DFT results

We ran r2SCAN on Pb3SSe2(11-20) surface (P-3m1, no. 164) (film thickness 4.3 Å) (remark: doubtful: it includes the strain energy of another functional's geometry) and found that its specific surface energy is 0.24 J m⁻².
When the point defect In_Al^× (6-fold site) in InAlO3 (Cm, no. 8) (30-atom simulation cell) is calculated with r2SCAN, the average outward relaxation of the first-neighbor shell around the defect is 0.179 Å and the largest displacement magnitude among host-lattice atoms is 0.236 Å.
We ran PBE on NiCuAl (P3m1, no. 156) and found that its c13 is 84.92 GPa, its c33 is 266.4 GPa, its c44 is 51.38 GPa, its Poisson's ratio (Voigt–Reuss–Hill average) is 0.328, its isotropic aggregate VP is 5.548 km s⁻¹ and its polycrystalline shear wave velocity is 2.810 km s⁻¹.
We ran LDA on C11b NbSi2(001) surface (film thickness 16.3 Å) and found that its work function φ is 4.37 eV. As measured, NbSi2 (P6222) has a work function of 4.19 eV (298 K).
We ran PBE0@PBE on the point defect C_Ge (next to 2 Si and 2 Sn) in ordered Sn0.125Si0.375Ge0.5 (Pmm2, no. 25) (1 out of 16) and found that its calculated widest DOS gap near the Fermi level EF is 1.287 eV and its calculated E_gap (HOMO-LUMO) is 1.287 eV.
When PtSn4-type IrSn4(110) surface (film thickness 5.6 Å) is calculated with WC, the work function φ is 4.34 eV.
We ran PBE on a 2D slab of ordered Mo0.25W0.75Te2 and found that its enthalpy of mixing from the two-dimensional end members MoTe2 and WTe2 of the same structure type is -0.463 meV atom⁻¹.
When a (110) slab of Au3CuIn2 (approximately 8 Å thick) is calculated with PBEsol, the work function φ is 4.57 eV.
We ran r²SCAN+rVV10 on LaMnSi2(001) surface (Cmcm, no. 63) (film thickness 8.0 Å) and found that its electronic density of states near the Fermi level (within about 0.2 eV) is 0.536 states/eV per atom, its spin polarization ratio near the Fermi energy is -4.25 % and its highest spin moment of any atom is 3.367 μB.
We ran r2SCAN on RuNi(10-10) surface (R-3m, no. 166) (film thickness 4.5 Å) (remark: doubtful: it includes the strain energy of another functional's geometry) and found that its specific surface energy is 2.72 J m⁻².
When Pt4SiGe3 (Pm) is calculated with TPSS, the electronic density of states near the Fermi level (within about 0.4 eV) is 0.270 states/eV per atom.
When L12 Ni3Pd is calculated with WC, the electronic density of states near the Fermi level (within about 0.2 eV) is 1.709 states/eV per atom, the average band velocity magnitude at EF is 2.558 10⁵ m/s, the spin polarization ratio near the Fermi energy is -79.83 % and the highest spin moment of any atom is 0.740 μB.
We ran PBEsol on ordered YTa0.5Nb0.5O4 (C2, no. 5) and found that its atomic volume is 12.0 Å³ per atom.
When the (110) surface of MgHg2 (I4/mmm) (10.8 Å film) is calculated with PBE, the calculated Eg is 0.00 eV. In the lab, bulk MgHg2 (tI6 (MoSi2), I4/mmm) shows a band gap of 0 eV (a metal, no gap).
We ran PBE on the (10-10) surface of wurtzite ZnO (P63mc) (11.4 Å film) and found that its VBM depth below vacuum is 5.81 eV. Measurements on it find an ionisation energy of 7.82 eV ((10-10) face).
We ran SCAN on the point defect Ta_W^× in TaWTe4 (P-6m2, no. 187) (vs. pure elements, 24 atoms/cell) (remark: doubtful: it includes the strain energy of another functional's geometry) and found that its E_f is -0.87 eV.
When ordered ZnS0.5Se0.5(11-20) surface (P3m1, no. 156) (film thickness 3.9 Å) is calculated with HSE06@PBE, the calculated smallest valence-to-conduction band gap at the same k-point is 4.024 eV.
When the (10-10) surface of Ti2CN (R-3m) (4.4 Å film) is calculated with PET-OMAD-S (machine-learned potential), the specific surface energy is 4.05 J m⁻².
When the point defect V_Pt^× in L10 NiPt (P4/mmm, no. 123) (Pt-rich case, periodic cell with 32 atoms) is calculated with r2SCAN (remark: doubtful: it includes the strain energy of another functional's geometry), the E_f is 1.98 eV.
When a 2D slab of PtSSe is calculated with HSE06 (remark: doubtful), the VBM depth below vacuum is 6.91 eV.
When WIrO4(010) surface (Cmmm, no. 65) (film thickness 6.6 Å) is calculated with PBE, the electronic density of states near the Fermi level (within about 0.2 eV) is 0.806 states/eV per atom.
We ran HSE06@PBE on In2AlP2Sb(100) surface (Imm2, no. 44) (film thickness 4.2 Å) and found that its calculated Eg is 2.05 eV.
We ran r2SCAN on the (0001) surface of hcp Ag (P63/mmc) (19.1 Å film) and found that its electronic density of states near the Fermi level (within about 0.2 eV) is 0.282 states/eV per atom.
We ran SevenNet-0 (machine-learned potential) on ThRhAl (P-62m) (remark: without LO-TO splitting) and found that its highest phonon wavenumber at q = 0 (without LO–TO splitting) is 284 cm-1.
We ran PBE on ordered Hf0.5Zr0.5N(11-20) surface (P-6m2, no. 187) (film thickness 4.8 Å) and found that its work function φ is 3.70 eV.
We ran r²SCAN+rVV10 on BiSbSe3 (R3m, no. 160) (remark: doubtful: it includes the strain energy of another functional's geometry) and found that its E_form is -0.35 eV per atom.
We ran SCAN on cubic SrSi2(001) surface (film thickness 6.6 Å) and found that its calculated Eg is 0.00 eV. In experiments on bulk SrSi2 (SrSi2 type, P4332), the band gap is 0.04 eV (thermal gap from carrier density at 180-300 K, Hall carrier density).
When the (10-10) face of hexagonal diamond (C) (d_slab = 17.4 Å, hydrogen termination) is calculated with PBE0@PBE, the calculated smallest valence-to-conduction band gap at the same k-point is 3.224 eV. In the lab, bulk C (Fd-3m) shows a smallest direct gap of 7.3 eV (ultraviolet reflectance with Kramers-Kronig analysis).
We ran r2SCAN on the (10-10) surface of wurtzite InSb (P63mc) (15.9 Å film) (remark: doubtful: it includes the strain energy of another functional's geometry) and found that its specific surface energy is 0.39 J m⁻².
We ran PBEsol on rutile-type OsO2(100) surface (film thickness 6.7 Å) and found that its electronic density of states near the Fermi level (within about 0.2 eV) is 0.641 states/eV per atom.
When ordered Sc0.5Al0.5N (Pmmn, no. 59) is calculated with HSE06, the calculated Eg is 1.96 eV.
We ran PBEsol on NiFe (R-3m) and found that its a is 2.474 Å, its lattice constant c is 12.20 Å, its density ρ is 8.823 g/cc, its mean nearest-neighbor separation is 2.474 Å and its shortest interatomic distance d_min is 2.474 Å. In the lab, NiFe (tetrataenite, P4/mmm) shows a density of 8.275 g/cm³ (calculated from cell).